At the DFT-LDA level, tetragonal Rb2CdF4 (space group I4/mmm, tetragonal) shows a second-order elastic constant C13 of 33.49 GPa, a second-order elastic constant C33 of 100.8 GPa, a second-order elastic constant C44 of 11.38 GPa, a Poisson's ratio (Voigt–Reuss–Hill average) of 0.346, a polycrystalline longitudinal sound velocity of 4.085 km/s and an isotropic aggregate VS of 1.982 km/s.
At the hybrid DFT (HSE06) level, orthorhombic ordered Mg0.75Hg0.25S (space group Cmmm, orthorhombic) shows a length of lattice vector a of 7.474 Å, a b-axis length of 10.60 Å, a lattice parameter c of 3.743 Å, a crystallographic density Dx of 4.498 g/cm³, an average nearest-neighbor distance of 2.614 Å and a shortest bond length from Mg to its first coordination sphere of 2.580 Å.
At the r2SCAN+D3(BJ) level, trigonal Zr3S2Se4 (space group P3m1, trigonal) shows an atomic volume of 25 Å^3/atom.
According to DFT (PBEsol), SnGeO4 (space group I-4m2) (+2% biaxial strain in the (001) plane) has a calculated minimum vertical band gap of 1.781 eV.
At the DFT (PBEsol) level, monoclinic ordered Sn0.25Ge0.5Si0.25O2 (space group C2/m, monoclinic) shows a hole effective mass (harmonic mean over directions) of 1.358 m0, a Hill-averaged shear modulus GH of 132.0 GPa, a polycrystalline Young's modulus (Hill) of 332.3 GPa, a Poisson's ratio (Voigt–Reuss–Hill average) of 0.258 and a polycrystalline longitudinal sound velocity of 8.199 km/s.
At the DFT (r2SCAN) level, tetragonal AgCuZn2 (space group I4/mmm, tetragonal) shows a length of lattice vector a of 3.938 Å, a lattice parameter c of 7.247 Å, a crystallographic density Dx of 8.928 g/cm³ and an average nearest-neighbor distance of 2.676 Å.
According to HSE12s, monoclinic ordered MoIn0.5Ga0.5O3 (space group Pm, monoclinic) has a highest spin magnetic moment among all atomic sites of 1.335 Bohr magnetons.
At the hybrid DFT (HSE06) level, hexagonal LiVTe2 (space group P63/mmc, hexagonal) shows a calculated energy band gap of 0.6 eV.
At the vdW-DF2 level, rhombohedral Cu2TeBr6 (space group R-3, rhombohedral) shows a calculated energy band gap of 1.0 eV.
According to HISS+SOC, monoclinic AgHgInS3 (space group Cm, monoclinic) (remark: doubtful) has a hole effective mass (harmonic mean over directions) of 0.399 m0.
At the PET-MAD-S 1.6 (machine-learned potential) level, tetragonal ordered Ba0.5Ca0.5FBr (space group P4mm, tetragonal) shows a softest optical mode frequency at q = 0 (negative if unstable) of 76.62 1/cm, a lattice thermal conductivity at 300 K, averaged over x, y and z of 1.033 W/m-K, an in-plane (⊥ c) lattice thermal conductivity at 300 K of 1.277 W/m-K, a lattice contribution to the c-axis thermal conductivity at 300 K of 0.543 W/m-K and an average κL at 300 K (isotopically pure) of 1.034 W/m-K.
At the optB86b-vdW level, Ba2Ca4Sr3Mg3 (space group C2/m) (remark: doubtful: it includes the strain energy of another functional's geometry) shows a ΔHf of 0.0 eV/atom.
According to SevenNet-0 (machine-learned potential), tetragonal Zr2N (space group P42/mnm, tetragonal) (remark: without LO-TO splitting) has a maximum zone-center phonon frequency (no LO-TO splitting) of 465 1/cm.
According to DFT (r2SCAN), L12 VRh3 (uniaxial strain ∥ [111]: +1.5%) has a DOS near EF (about ±0.2 eV) of 0.562 states/eV per atom, a mean magnitude of the group velocity on the Fermi surface of 5.055 10⁵ m/s, a strain energy per atom of 4.636 meV/atom and a uniaxial stress σ (positive in tension) of 7.264 GPa.
At the DFT (PBEsol) level, orthorhombic ordered W0.5Mo1.5Ta0.5Nb0.5 (space group Cmm2, orthorhombic) shows a DOS near EF (about ±0.2 eV) of 0.525 states/eV per atom, a Hill-averaged shear modulus GH of 100.8 GPa, a polycrystalline Young's modulus (Hill) of 267.2 GPa, a Drude plasma energy ħω_p averaged over directions of 7.171 eV, a (ρλ)_avg over directions of 7.919 10⁻¹⁶ Ω m² and a Poisson's ratio (Voigt–Reuss–Hill average) of 0.326.
At the OFR2 level, LaNi2Ag3 (space group P6/mmm) shows a ΔHf of -0.1 eV/atom.
According to DFT-LDA, tetragonal Ti5S4 (space group I4/m, tetragonal) has a DOS near EF (about ±0.2 eV) of 0.817 states/eV per atom.
At the BEEF-vdW level, trigonal NiNbTe (space group P3m1, trigonal) (fixed NiSbTe cell) (remark: without LO-TO splitting) shows a maximum zone-center phonon frequency (no LO-TO splitting) of 240 1/cm.
As measured, unstrained MgTe (P63mc) has a volume of 33.00 Å³/atom (diffraction). According to PET-OMat-S (machine-learned potential), cubic magnesium telluride (space group Fm-3m, cubic) (+1.5% isotropic strain within the (001) plane) has an atomic volume of 27 Å^3/atom.
At the PET-OMat-S (machine-learned potential) level, trigonal Pb2HgSTe2 (space group P-3m1, trigonal) shows an atomic volume of 30 Å^3/atom.
According to DFT (PBEsol), monoclinic ordered Cd0.4Hg0.4Zn0.2S (space group Cm, monoclinic) (remark: without LO-TO splitting) has a maximum zone-center phonon frequency (no LO-TO splitting) of 307 1/cm.
At the DFT (r2SCAN) level, monoclinic calcium tellurate (space group P2/c, monoclinic) shows a hole effective mass (harmonic mean over directions) of 3.049 m0.
At the SevenNet-0 (machine-learned potential) level, PbWF6 (space group R-3) shows a softest optical mode frequency at q = 0 (negative if unstable) of 75.75 1/cm.
At the DFT (r2SCAN) level, orthorhombic Ni4AgIn (space group Cmmm, orthorhombic) shows a compression modulus of 164 GPa.